Task: estimate the derived from a search for surface states (r²SCAN+rVV10) result for Dy4Te3S4 [C2/m, #12] (remark: 4f levels left out).
Answer: surface-to-bulk band gap ratio (semilocal DFT) 98 %

Task: estimate the r²SCAN+rVV10 result for β-FeSe [P4/nmm].
Answer: exfoliation energy excluding the vdW contribution 4.8 meV/Å^2

Q: What does r²SCAN+rVV10 give for a (3 1 -2)-oriented Ga3IrY2 surface [Cm, #8]?
A: The surface formation energy is 1.5 J/m2.

Task: estimate the r²SCAN+rVV10 result for AuCu2Y4Sb8 [I-42m, #121].
Answer: modulus of rigidity 30 GPa and tensile modulus 79 GPa

Task: estimate the r2SCAN meta-GGA result for a (0 1 1)-oriented Sc4NiZn3Ag8F28 surface [P-1, #2].
Answer: surface formation energy 0.5 J/m2

Q: What does HSE06 hybrid DFT give for CaGe4O9 [C2, #5]?
A: The calculated band gap Eg is 5.2 eV.

Q: What does r2SCAN meta-GGA give for Al4Bi2O9 [Pbam, #55]?
A: The bulk modulus K is 122 GPa.
Experimentally, it has a bulk modulus of 122 GPa (synchrotron powder XRD in diamond anvil cell).

Task: estimate the r²SCAN+rVV10 result for In3AsSe3 [Cm, #8].
Answer: D_calc 5.33 g/cm3, ΔE vs. competing phases 18 meV per atom and crystal binding energy relative to isolated atoms 3.30 eV atom⁻¹

Q: What does HSE06 hybrid DFT give for Hg3ZnS4 [I-42m]?
A: The calculated minimum direct band gap is 1.01 eV and the calculated Eg (with SOC) is 1.00 eV.

Q: What does r²SCAN+rVV10 give for a (0 0 1)-oriented Zn3K2Te4 surface [Ibam, #72] (remark: may be polar)?
A: The surface formation energy is 0.8 J/m2.

Task: estimate the a hydrogen-like model (on r²SCAN's band mass) result for Zn on Ga's site in Ga4As3P [P-43m] (remark: a hydrogen-like estimate).
Answer: ionization energy of the deepest defect level, measured from the nearer band edge 0.04 eV and acceptor ionization energy 0.04 eV

Q: What does r²SCAN+rVV10 give for Tl7Er [Fm-3m, #225]?
A: The bulk modulus K is 48 GPa.

Q: What does r²SCAN+U give for the (131) surface of Na3BiNi2O6 [C2/m]?
A: The surface formation energy is 0.9 J/m2.

Q: What does the study of a defect (r²SCAN, against HSE06's band edges, with one trapped carrier's self-interaction removed) give for Ag on In's site in In3AlP4 [P-43m]?
A: The defect formation energy at mid-gap under the most favorable growth conditions is 1.52 eV.

Q: What does r2SCAN meta-GGA give for Zn17Gd2 [R-3m, #166]?
A: The mean atomic volume is 16 Å^3/atom.
When it is measured, the volume is 16.19 Å³/atom (diffraction).

Task: estimate the r2SCAN meta-GGA result for ordered TiGe0.5Si0.5 [P2_1/m, #11].
Answer: mean atomic volume 15 Å^3/atom

Q: What does r2SCAN meta-GGA give for MoTi5N6 [P-3m1, #164]?
A: The heat of formation is -1.7 eV atom⁻¹.

Q: What does r2SCAN meta-GGA give for a (11-20)-oriented Ti3Se4 surface [P6_3/m, #176]?
A: The meta-GGA (r2SCAN) adsorption energy for *H is -0.55 eV.

Task: estimate the r2SCAN meta-GGA result for a (3 0 1)-oriented Pd8Fe surface [I4/mmm, #139].
Answer: meta-GGA (r2SCAN) adsorption energy for *H -0.63 eV, meta-GGA (r2SCAN) adsorption energy for *O 0.69 eV and r2SCAN-calculated ΔΔE_ads(H − O) -1.32 eV

Task: estimate the r2SCAN meta-GGA result for a (2 1 1)-oriented In2SiSe surface [I-42d, #122].
Answer: surface formation energy 0.6 J/m2

Task: estimate the G0W0 from r²SCAN, before the exciton result for ordered Mg0.75Zn0.25S [P-43m, #215].
Answer: calculated QP gap Eg (G₀W₀, no e–h interaction) 5.00 eV

Task: estimate the HSE06 hybrid DFT result for ordered In0.75Ga0.25N [Cm, #8].
Answer: heat of formation 0.0 eV atom⁻¹

Q: What does r2SCAN meta-GGA give for Hf32C16N [R-3m, #166] (non-spin-polarized)?
A: The heat of formation is -0.8 eV atom⁻¹.

Q: What does r2SCAN meta-GGA give for TiZnK2O4 [Pca2_1, #29]?
A: The me* is 0.64 m_e.